Computed values

crystal & symmetry & case & method & volume per atom [A^3/atom] & experiment \\
\hline
magnesium orthogermanate (Mg$_2$GeO$_4$) & Cmmm & non-spin-polarized & r2SCAN+U & 10.4 & Mg2GeO4 (Fd-3m): volume = 10.01 Å³/atom (diffraction) \\